Computed values

formula	space group	system	measured	functional	remark	result
Na2TaNbO6	P4/m	-	-	DFT-PBEsol	-	volume 11.9 Å³/atom
trigonal ordered GaTe₀.₅Se₀.₂₅S₀.₂₅	#156	-	-	r2SCAN+D3(BJ)	-	volume 26.5 Å³/atom
orthorhombic magnesium chromate	#63	-	volume = 11.78 Å³/atom (diffraction)	DFT-PBE	-	volume 12.7 Å³/atom
Ta3NbC2	P21/m	-	-	DFT-r2SCAN	-	energy of formation -0.70 eV/atom
BaSrZr2O6	Fm-3m	-0.8% biaxial strain in the (111) plane	-	PET-MAD-S 1.6 (machine-learned potential)	-	volume 14.4 Å³/atom
PbGe3Se4	Cm	-2% biaxial strain in the (010) plane	-	DFT-PBEsol	-	energy relative to the unstrained cell 6.073 meV/atom; mean in-plane stress, positive in tension -2.032 GPa
AgBP₂S₆	-	nanosheet, both in-plane lattice constants changed by -1.5%	-	PBEsol+D3	doubtful: it relaxed to a cell whose proportions differ from the given one's by over 8%	hole mass (harmonic mean over directions) 0.640 m_e; energy relative to the unstrained cell 3.654 meV/atom; mean in-plane stress, positive in tension -1.294 N/m
trigonal Al₃B₅N₈	#156	-	-	PBE+D3(BJ)	-	density of states within about 0.4 eV of the Fermi level 0.175 states/eV per atom
rhombohedral ordered Ga₀.₅Al₀.₅As₀.₅Sb₀.₅	#160	(0001)-plane biaxial strain: +2%	-	PET-OMat-S (machine-learned potential)	-	volume 27.9 Å³/atom
trigonal InScBN₃	#164	-	-	DFT-r2SCAN	doubtful	density of states within about 0.4 eV of the Fermi level 0.183 states/eV per atom
trigonal yttrium oxide	#164	in the unit cell of La₂O₃	unstrained Y2O3 (cubic, Ia-3): band gap = 5.6 eV	GW (G0W0 from PBE)	-	calculated smallest direct gap 4.448 eV
rhombohedral MgSrBr₄	#166	-	-	PET-MAD-S 1.6 (machine-learned potential)	without LO-TO splitting	top optical phonon 278 cm-1
trigonal indium(III) telluride	#156	-	-	DFT-PBE	-	density of states within about 0.2 eV of the Fermi level 0.358 states/eV per atom
monoclinic AlGa₆Sb₂As₅	#8	-	-	PET-OMAD-S (machine-learned potential)	without LO-TO splitting	top optical phonon 346 cm-1
Ca3ZnO4	R-3m	-	-	DFT (LDA)	-	lowest optical phonon at the zone centre (negative if imaginary) 80.16 cm⁻¹
tetragonal ZnPbCs₂Br₆	#87	-	-	PET-OMat-S+D3(BJ) (machine-learned potential)	-	lowest optical phonon at the zone centre (negative if imaginary) 12.32 cm⁻¹
tetragonal ordered Mg₀.₅Zn₀.₅O	#115	-	Mg0.5Zn0.5O (alloy, P63mc): band gap = 4.5 eV (film)	GW (G0W0 from PBE)	-	calculated smallest direct gap 3.496 eV
tetragonal Sr₂H₂ClBr	#99	+2.25% [110]/[001] shear strain	-	DFT-PBEsol	-	calculated smallest direct gap 3.679 eV
KLiTe	P4/nmm	+2% biaxial strain in the (001) plane, other dimensions held	-	SevenNet-l3i5 (machine-learned potential)	without LO-TO splitting	top optical phonon 270 cm-1
orthorhombic GaBAsSb	#25	-	-	PET-MAD-S 1.6 (machine-learned potential)	-	energy of formation 0.08 eV/atom
CaF2-type platinum dialuminide	-	(001)-plane biaxial strain: +1%	-	rVV10	-	density of states within about 0.2 eV of the Fermi level 0.397 states/eV per atom; mean Fermi velocity 9.820 10⁵ m/s
trigonal Al₂GaP₃	#156	(112̄0)-plane biaxial strain: -1.5%	-	DFT-PBEsol	-	lattice constant a 3.828 Å; lattice constant c 9.314 Å; density 3.006 g/cm³; mean distance to the nearest neighbour 2.340 Å; shortest distance from P to its first shell of neighbours 2.337 Å; longest distance from P to its first shell of neighbours 2.356 Å
hexagonal PbMg₃	#194	-	-	DFT-PBEsol	-	density 4.998 g/cm³; mean distance to the nearest neighbour 3.156 Å; lattice constant a 6.375 Å; lattice constant c 5.289 Å; mean distance from the Pb site to its 9 nearest neighbours 3.204 Å
monoclinic FeCuI₄	#8	-	-	DFT (LDA)	-	density of states within about 0.2 eV of the Fermi level 1.202 states/eV per atom; spin polarisation near the Fermi level -41.01 %; largest spin moment on one atom 3.239 μB
triclinic cesium strontium bromide	#1	pressure: 1 GPa	-	HSE06@PBE	-	calculated smallest direct gap 5.593 eV
hexagonal ordered W₀.₅Mo₀.₅OS	#187	pressure: 2 GPa	-	PBE+D3(BJ)	-	volume 13.9 Å³/atom
monoclinic Al₂Ga₂GeO₈	#12	-	-	DFT-PBE	-	lattice constant a 12.24 Å; lattice constant b 3.005 Å; lattice constant c 9.381 Å; density 4.614 g/cm³; mean distance to the nearest neighbour 1.825 Å; β of the conventional cell 124.8 °
rhombohedral Cu₃AuMg₂	#166	-	-	EAM (force field)	-	lowest optical phonon at the zone centre (negative if imaginary) 37.80 cm⁻¹
orthorhombic perovskite yttrium scandate	-	(001)-plane biaxial strain: +4.5%	-	DFT-PBE	-	hole mass (harmonic mean over directions) 1.154 m_e; energy relative to the unstrained cell 41.23 meV/atom; mean in-plane stress, positive in tension 11.20 GPa
trigonal ordered Ta₀.₅Nb₀.₅C	#156	-	-	DFT-r2SCAN	doubtful	density of states within about 0.4 eV of the Fermi level 0.424 states/eV per atom
CdPbTe2	P3m1	-	-	WC	-	mean electron mass 0.17 m_e
trigonal BAlAs₂	#156	-	-	DFT-r2SCAN	-	volume 18.3 Å³/atom